DFT results

Compound	Space group	System	Theory	Remark	Highest-frequency Γ mode without LO–TO splitting [cm^-1]	lab value
L12 FePt3	-	-	DFT-LDA	not the ground state; without LO-TO splitting	201	-
D022 TiAl3	I4/mmm	-	DFT (PBE)	without LO-TO splitting	347	-
GaAlAsSb	R3m	+2% biaxial strain in the (0001) plane	PET-OMat-S (machine-learned potential)	without LO-TO splitting	341	-
1T-hafnium disulphide	-	+2% [11-20] uniaxial strain	PET-OMat-S+D3(BJ) (machine-learned potential)	without LO-TO splitting	331	unstrained HfS2 (P-3m1): highest zone-centre phonon = 338 cm⁻¹ (Raman at room temperature)
WMoS4	No. 187	(0001) plane strained biaxially by +2%, remaining dimensions unchanged	PBE+D3(BJ)	without LO-TO splitting	457	-
Hg3S2Se	No. 164	-	DFT (PBEsol)	without LO-TO splitting	211	-
Al2PAs	Cm	-	PET-OMat-S (machine-learned potential)	without LO-TO splitting	417	-
WMoS2Se2	No. 187	-	optB86b-vdW	without LO-TO splitting	448	-